compound, space group, theory, result, lab value
BaCrO₄, I4₁/a, HSE, calculated energy band gap 4.07 eV, BaCrO4 (Pnma): optical gap 2.63 eV (at an unstated temperature)
Rb₄Y₃UTe₈, R-3m, r2SCAN+rVV10 shifted to the HSE06 gap, long-wavelength refractive index 2.41; optical permittivity ε_opt 5.81; real refractive index (589 nm) 2.39; birefringence Δn at long wavelengths 0.182; Δn at 589 nm 0.047; photon energy at which the direct absorption coefficient reaches 1 μm⁻¹ 1.36 eV, -
Pt₂AgZn₃, P4/mmm, r²SCAN, Re(ε) at 633 nm -10; imaginary part of the dielectric function at 633 nm 12, -
Mg₃CuAg₂, P4/mmm, r²SCAN, Cu-site V_zz 0.16 ×10²¹ V/m²; η of the EFG at Cu 0.00; Cu quadrupolar coupling constant C_Q (absolute value) 0.874 MHz; highest NQR transition frequency for Cu 0.437 MHz, -
MgHf₂Ti, P4/mmm, r²SCAN, shear modulus of elasticity 44.1 GPa; E-modulus 112 GPa; ν 0.27; mass density 8.47 g/cm^3; modulus of hydrostatic compression 80.9 GPa; universal anisotropy index A^U 0.82, -
SrPdTe, I4₁md, r2SCAN+rVV10, E_f -1.26 eV/atom, -
CrAs2, Pnnm, HSE, calculated energy band gap 0.00 eV, -
Nb₂FeAu, P4/mmm, r²SCAN, DOS(E_F) 0.82 per eV per atom, -